In experiments on Co2Si (Pnma), the formation enthalpy is -115 kJ/mol (298 K). Calculations on Co2Si (space group No. 62) with RPBE yield an energy of formation of -0.40 eV per atom.
When Al14Ca12O33 (I-43d) is measured, the formation enthalpy is -19374 kJ/mol, or -3.4034 eV/atom (298 K). Calculations on Al14Ca12O33 (space group No. 82) with optB86b-vdW yield an energy of formation of -3.21 eV per atom.
With HSE06+D3, we obtain for half-Heusler PdErSb an energy of formation of -1.37 eV per atom.
Calculations on ZnTm2BaO5 (space group No. 62) with HSE06 yield an energy of formation of -3.03 eV per atom.
As measured, TlAgTe2 (I-4m2) has a formation enthalpy of -0.1609 eV/atom (298 K, EMF). With r2SCAN+rVV10, we obtain for TlAgTe2 (space group I-4m2) an energy of formation of -0.04 eV per atom.
As measured, OsS2 (Pa-3) has a formation enthalpy of -34.9 kcal/mol, or -0.504 eV/atom (298 K). Calculations on erlichmanite (OsS2) with PET-MAD (a learned potential that was trained on r2SCAN), at its own relaxed structure and not DFT's yield an energy of formation of -0.49 eV per atom.
With RPBE, we obtain for Pt2B (space group No. 194) an energy of formation of -0.19 eV per atom.
With r2SCAN+rVV10, we obtain for Co2B (space group No. 140) an energy of formation of -0.20 eV per atom.
Experimentally, CrCuO2 (R-3m) has a formation enthalpy of -670.8 kJ/mol (delafossite 3R, powder, 298 K, third-law analysis of literature emf data with measured heat capacity). Calculations on delafossite CrCuO2 with rev-vdW-DF2 yield an energy of formation of -1.55 eV per atom.
In experiments on TiMnO3 (R-3), the formation enthalpy is -1358.6 kJ/mol (pyrophanite, 298.15 K). With PBE0, we obtain for ilmenite-type TiMnO3 an energy of formation of -2.77 eV per atom.
As measured, Zn4Si2O7(OH)2·H2O (Imm2) has a formation enthalpy of -3865 kJ/mol for Zn4Si2H4O10 (298.15 K, melt solution calorimetry). With BLYP, we obtain for hemimorphite (Zn4Si2O7(OH)2·H2O) an energy of formation of -1.77 eV per atom.
Calculations on Mo3K2O10 (space group No. 15) with BLYP yield an energy of formation of -2.23 eV per atom.
Calculations on CdBi2S4 (space group No. 12) with r2SCAN-L yield an energy of formation of -0.55 eV per atom.
Calculations on SnSr2Se5 (space group No. 18) with r2SCAN yield an energy of formation of -1.37 eV per atom.
With BLYP, we obtain for SnCsI3 (space group No. 62) (remark: it relaxed far from the starting structure) an energy of formation of -0.99 eV per atom.
When As2O3 (P21/c) is measured, the formation enthalpy is -313 kcal/mol for As4O6 (monoclinic, 298 K). Calculations on claudetite (As2O3) (space group No. 14) with r2SCAN+D3 yield an energy of formation of -1.28 eV per atom.
Calculations on C15 V2Ta (space group No. 227) with MS2 yield an energy of formation of -0.09 eV per atom.
Experiment gives LaSi2 (I41/amd) a formation enthalpy of -183 kJ/mol (298 K). With BEEF-vdW, we obtain for α-ThSi2-type LaSi2 an energy of formation of -0.64 eV per atom.
When CuSiO3·H2O (R-3) is measured, the formation enthalpy is -324.8 kcal/mol for CuSiO3(H2O), or -1.761 eV/atom (dioptase). With rev-vdW-DF2, we obtain for CuSiO3·H2O dioptase an energy of formation of -1.59 eV per atom.
Calculations on L21 SnMnRh2 with PBE+D3 yield an energy of formation of -0.44 eV per atom.
Calculations on CoP2 (space group No. 14) with r2SCANh yield an energy of formation of -0.46 eV per atom.
In experiments on WSi2 (I4/mmm), the formation enthalpy is -22.2 kcal/mol (298 K, listed as formation energy). With PET-OMATPES (a learned potential that was trained on r2SCAN), at its own relaxed structure and not DFT's, we obtain for tetragonal WSi2 (space group I4/mmm) an energy of formation of -0.30 eV per atom.
Calculations on hP12-WB2 with r2SCAN+D3 yield an energy of formation of -0.35 eV per atom.
Experiment gives NiI2 (R-3m) a formation enthalpy of -22.4 kcal/mol (298 K). Calculations on CdCl2-type NiI2 with r2SCAN+rVV10, corrected for spin-orbit coupling yield an energy of formation of -0.32 eV per atom.